Computed values

formula	space group	system	method	remark	computed band-gap energy [eV]	observed
Ge2Si	#139	-	PW91	-	0.00	-
lead lanthanum scandium oxide (PbLaScO4)	#107	-	DFT-PBE	-	2.09	-
Ca	#139	-	DFT (r2SCAN)	-	0.00	Ca (Fm-3m): band gap 0 eV (a metal, no gap)
lead silicide (PbSi9)	#82	[110], [001] shear strain component = +3.6%	HSE06@PBE	-	0.80	-
rock-salt ZrC	Fm-3m	-	PBE+SOC	-	0.00	-
calcium magnesium chloride (CaMgCl4)	#12	uniaxial strain ∥ [010]: +1%	r2SCAN0	-	7.58	-
HgZnSSe	#160	under biaxial strain of -1.5% in the (0001) plane	DFT-PBEsol	doubtful	0.22	-
cadmium zinc gallium oxide (CdZnGa4O8)	#216	uniaxial strain ∥ [110]: -1.2%	HSE06@PBE	-	3.57	-
cobalt molybdenum vanadium phosphide (Co2MoVP4)	#187	-	rSCAN	-	0.00	-
cubic NaTaO3	Pm-3m	at 16 GPa	GW (G0W0 from PBEsol)	-	3.96	NaTaO3 (Pnma) at ambient pressure: band gap 3.91 eV
GeSi5N8	#6	(001) in-plane biaxial strain of +2.25%, no out-of-plane cell relaxation	HSE06@PBE	-	5.12	-
SiGe	Imm2	-	DFT-PBE	-	0.45	Si0.5Ge0.5 (alloy, amorphous): optical gap 1.43 eV (film, hydrogenated a-Si,Ge:H, about 50 at.% Ge, magnetron sputtered, Tauc plot)